Calculated properties

| Formula | Symmetry | System | Method | Remark | Top optical phonon [cm⁻¹] | lab value |
|---|---|---|---|---|---|---|
| intermetallic Co₃Au₅ | P4mm | - | EAM (force field) | without LO-TO splitting | 244 | - |
| magnesium cadmium zinc sulfide MgCd₃Zn₂S₆ | P3m1 | - | GGA-PBEsol | without LO-TO splitting | 385 | - |
| ruthenium nickel silicide RuNi₃Si₈ | C2/m | - | PET-OMat-S (machine-learned potential) | without LO-TO splitting | 387 | - |
| antimony telluride | R-3m | - | PET-OMat-S+D3(BJ) (machine-learned potential) | without LO-TO splitting | 161 | highest zone-centre phonon 165 cm⁻¹ (rhombohedral, Raman spectroscopy) |
| palladium silicide | Fm-3m | (001) biaxial strain, ε = +1.5% | GGA-PBE | without LO-TO splitting | 303 | - |
| cadmium mercury sulfide Cd₂HgS₃ | Imm2 | (001) biaxial strain, ε = -1.5% | GGA-PBE | without LO-TO splitting | 286 | - |
| indium gallium aluminum phosphide In₂GaAl₂P₅ | R3m | - | GFN1-xTB (tight binding) | without LO-TO splitting | 394 | - |
| Pb₃SnSTe₃ | P4/mmm | - | SevenNet-l3i5 (machine-learned potential) | without LO-TO splitting | 152 | - |
| barium hafnium titanium oxide Ba₃HfTi₂O₉ | P4mm | - | GGA-PBE | without LO-TO splitting | 714 | - |
| graphite (C) | P63/mmc | +3% biaxial strain in the (0001) plane, other dimensions held | r2SCAN+rVV10 | without LO-TO splitting | 1405 | unstrained C (hexagonal graphite, P63/mmc): highest zone-centre phonon 1588 cm⁻¹ (298 K, E1u mode, infrared-active, infrared reflectance) |
| InGaTe2 | I4/mcm | - | GGA-PBEsol | without LO-TO splitting | 219 | - |
| trigonal Te | P3121 | +2.25% uniaxial strain along [1-100], other dimensions held | GGA-PBEsol | without LO-TO splitting | 127 | unstrained Te (crystalline tellurium (helical chains), P3121): highest zone-centre phonon 144 cm⁻¹ (Raman spectroscopy) |
| scandium gallium nitride ScGaN₂ | R-3m | - | PET-OMat-S (machine-learned potential) | without LO-TO splitting | 655 | - |
| indium gallium nitride InGaN₂ | P3m1 | - | GGA-PBEsol | without LO-TO splitting | 646 | - |
| intermetallic CoNiAl₂ | P4/mmm | - | PET-OMAD-S (machine-learned potential) | without LO-TO splitting | 373 | - |
| molybdenum indium telluride Mo₃InTe₃ | P6₃/m | -1% uniaxial strain parallel to [11-20] | PET-OMAD-S (machine-learned potential) | without LO-TO splitting | 267 | - |
| H-lanthanum borate | - | - | GGA-PBE | without LO-TO splitting | 1233 | - |
| Ga₃PAsSb | P3m1 | in the unit cell of In₃PAsSb | GGA-PBEsol | without LO-TO splitting | 268 | - |
| wurtzite gallium phosphide | P6₃mc | +4.5% equibiaxial strain in (11-20), other strain components zero | GGA-PBEsol | without LO-TO splitting | 329 | unstrained GaP (F-43m): highest zone-centre phonon 364.2 cm⁻¹ (far-infrared ellipsometry) |
| beta-HgS | F-43m | - | LDA | without LO-TO splitting | 184 | HgS (F-43m): highest zone-centre phonon 177 cm⁻¹ (film, optical spectra) |
| NiCuAl | P3m1 | - | PET-OMat-S (machine-learned potential) | without LO-TO splitting | 337 | - |
| zirconium hafnium oxide ZrHf₂O₆ | C222 | in the unit cell of GeHf₂O₆ | GGA-PBEsol | without LO-TO splitting | 1041 | - |
| Al₄PAs₃ | Amm2 | - | MACE-MPA-0 (machine-learned potential) | without LO-TO splitting | 378 | - |
| intermetallic IrCo₂Ni | P4/mmm | at a pressure of 8 GPa | GGA-PBE | without LO-TO splitting | 256 | - |